First-principles data

* SrTa2S5O (Cm), [001] axis strained uniaxially by +2%: PBEsol lowest Γ-point phonon frequency excluding acoustic modes (imaginary reported as negative) -39.25 cm⁻¹
* ScInAl2N4 (R-3m): PBEsol (remark: without LO-TO splitting) highest phonon wavenumber at q = 0 (without LO–TO splitting) 721 cm⁻¹
* Y3Ag4InSe8 (C2/m): HSE06 calculated bandgap energy 1.36 eV
* RbCd5 (P6/mmm): PBEsol (remark: without LO-TO splitting) highest phonon wavenumber at q = 0 (without LO–TO splitting) 147 cm⁻¹
* WZ AlAs, [0001] axis strained uniaxially by -2.4%: r2SCAN energy relative to the unstrained structure 6.270 meV/atom, stress along the uniaxial loading direction (positive for tension) -3.651 GPa
* La3YO (Pm-3m): HSE06 bulk modulus 52 GPa
* Sr3AsClBr2 (P4/mmm): r2SCAN hole effective mass (harmonic mean over directions) 0.422 m₀
* CuInGe (F-43m): r2SCAN N(E) within ~0.2 eV of EF 0.226 states/eV per atom, mean carrier speed at the Fermi energy 9.185 10⁵ m/s
* IrIn6 (P4/mmm): WC+SOC (remark: doubtful) N(E) within ~0.2 eV of EF 0.508 states/eV per atom
* AlCl3 (R-3), pressure: 4.5 GPa: HSE06+D3 (remark: without LO-TO splitting) highest phonon wavenumber at q = 0 (without LO–TO splitting) 469 cm⁻¹
* Ga8TeSe7 (P3m1), -0.75% uniaxial strain along [11-20]: rVV10 lowest Γ-point phonon frequency excluding acoustic modes (imaginary reported as negative) 11.78 cm⁻¹
* Na2HgSiS4 (I-42m), [110] axis strained uniaxially by -1.5%: PBEsol (remark: without LO-TO splitting) highest phonon wavenumber at q = 0 (without LO–TO splitting) 532 cm⁻¹
* TiV2Ga3 (Cmmm): PET-OMAD-S (machine-learned potential) formation energy -0.33 eV per atom
* Ca2LaTaO6 (C2/m): MGGAC hole effective mass (harmonic mean over directions) 2.316 m₀
* Mg2CdZnTe4 (I-4): PET-OMAD-S (machine-learned potential) bulk modulus 39 GPa
* Li3AgTe (P63/m): PBEsol lowest Γ-point phonon frequency excluding acoustic modes (imaginary reported as negative) -63.01 cm⁻¹
* Pd2AgAu (P2/m): PBEsol mean atomic volume 15.6 A^3/atom
* AlTlBiAsTe4 (P2/m): r2SCAN mean atomic volume 30.5 A^3/atom
* Cs2CdHgSb2 (P-6m2): PET-MAD-S 1.6 (machine-learned potential) mean atomic volume 40.9 A^3/atom
* GaAl2N3 (Imm2), pressure: 20 GPa: HSE06 calculated bandgap energy 4.58 eV; vs expt.: GaAl2N3 (alloy, P63mc): band gap 4.87 eV (film, optical transmittance and reflectance)
* Ti5WAu2 (P-4m2): mBEEF calculated bandgap energy 0.00 eV
* GaSb (R-3m), [0001] axis strained uniaxially by -1%: r2SCAN lattice parameter a 4.353 angstrom, c-axis lattice parameter 21.13 angstrom, mass density 5.502 g/cm3, average nearest-neighbor distance ⟨dNN⟩ 2.558 angstrom, shortest Ga–X distance (X in the first shell) 2.450 angstrom, distance from Ga to its farthest first-shell neighbor 2.665 angstrom; vs expt.: unstrained GaSb (F-43m): density 5.61 g/cm³ (300 K)
* RbIBr2 (P63/mmc): MACE-MPA-0 (machine-learned potential) C11 7.48 GPa, C12 4.54 GPa, C13 7.74 GPa, C33 14.47 GPa, C44 -0.93 GPa
* SrCaPb2O6 (Pmc21): r2SCAN mean atomic volume 14.2 A^3/atom
* La4Pt4I3Br (Cm): HSE06+D3(BJ) (remark: doubtful: it includes the strain energy of another functional's geometry) excess enthalpy over a mechanical mixture of P-3m1 LaPtI and P-3m1 LaPtBr 2.967 meV/atom
* Mg3BN3 (P4/mmm), [110] axis strained uniaxially by +2.4%: PBEsol (remark: without LO-TO splitting) highest phonon wavenumber at q = 0 (without LO–TO splitting) 1737 cm⁻¹
* MnZn5 (Cmmm): HSE06 (remark: without LO-TO splitting) highest phonon wavenumber at q = 0 (without LO–TO splitting) 201 cm⁻¹
* ScTiPd2 (P4/mmm): r2SCAN mass density 7.508 g/cm3, average nearest-neighbor distance ⟨dNN⟩ 2.752 angstrom, lattice parameter a 3.191 angstrom, c-axis lattice parameter 6.638 angstrom, average nearest-neighbor distance at the 13-coordinate Pd site 2.936 angstrom
* Rb2SeO2F4 (I4/mmm): MS-PBEl (remark: doubtful) hole effective mass (harmonic mean over directions) 8.597 m₀
* ordered Sn0.5Ge0.5O2 (P-421m): r2SCAN lattice parameter a 4.584 angstrom, c-axis lattice parameter 6.084 angstrom, mass density 6.633 g/cm3, average nearest-neighbor distance ⟨dNN⟩ 1.919 angstrom
* cubic Ni4N, (001)-plane biaxial strain: +1.2%: CHGNet 0.3.0 (machine-learned potential) lowest Γ-point phonon frequency excluding acoustic modes (imaginary reported as negative) -137.8 cm⁻¹
* D1a WNi4: LDA formation energy -0.15 eV per atom